When cubic elemental tantalum (Ta) (No. 229) (at 2 GPa) is calculated with DFT-r2SCAN, the elastic constant C44 is 81.67 GPa, the Poisson's ratio (Hill average) is 0.347, the longitudinal speed of sound in a polycrystal is 4.286 km/s, the transverse speed of sound in a polycrystal is 2.075 km/s and the elastic Debye temperature is 265.1 K. In experiments on Ta (Im-3m) at ambient pressure, the C44 is 81.8 GPa (single crystal, 298 K, adiabatic), the longitudinal speed of sound is 4.162 km/s (isotropic, derived from tabulated elastic moduli), the transverse speed of sound is 2040 m/s (polycrystal) and the Debye temperature is 246 K. In experiments on Ta (bcc, Im-3m) at ambient pressure, the Poisson's ratio is 0.342.
We ran PBEsol+SOC on γ-CuTi and found that its calculated band gap is 0.00 eV.
When hexagonal CaLiP (No. 189) (+1% biaxial strain in the (0001) plane) is calculated with GW (G₀W₀@PBE), the calculated smallest direct gap is 2.540 eV.
We ran DFT-r2SCAN on orthorhombic SnGeO$_4$ (No. 71) and found that its energy relative to the Cmmm order is -0.133 meV/atom.
When SiGe5N8 (Pm) is calculated with B3LYP, the calculated smallest direct gap is 4.490 eV.
We ran GW (G₀W₀@PBE) on rocksalt calcium monoselenide (No. 225) (+1.5% uniaxial strain along [110]) and found that its calculated band gap is 3.69 eV. Measurements on unstrained CaSe (NaCl structure, Fm-3m) find a band gap of 3.85 eV (2 K, indirect, X-Gamma).
We ran HSE06@PBE on trigonal CdMgSe$_2$ (No. 156) and found that its calculated smallest direct gap is 2.110 eV.
We ran DFT (LDA) on Co (Fm-3m) (spins ferromagnetic) and found that its volume is 10.1 Å³/atom. When Co (Fm-3m) is measured, the volume is 11.13 Å³/atom (291 K, diffraction).